GeSb2S2Te2, sheet, -0.8% biaxial strain in its plane / r2SCAN (remark: doubtful) / EA: 5.38 eV
S [P3121], +0.8% biaxial strain in the (11-20) plane / PET-OMat-S+D3(BJ) (machine-learned potential) (remark: without LO-TO splitting) / highest Γ-point phonon frequency: 454 cm^-1 [experiment: unstrained S (Fddd): highest zone-centre phonon = 477 cm⁻¹ (the highest of the modes with A_g symmetry, below 20 K, by vibrational spectroscopy)]
monoclinic ordered Mg₀.₂₅Cd₀.₂₅Zn₀.₅Te [Pm] / PBEsol (remark: doubtful) / mean high-frequency relative permittivity: 8.211 / directionally averaged long-wavelength refractive index: 2.866
tetragonal intermetallic AgIn₂Sn₂ [I4mm], -2.25% biaxial strain in the (001) plane, other dimensions held / PBE+D3(BJ) / N(E) within ~0.2 eV of E_F: 0.444 states/eV per atom / strain energy per atom: 9.206 meV per atom / average in-plane stress (tensile positive): -2.738 GPa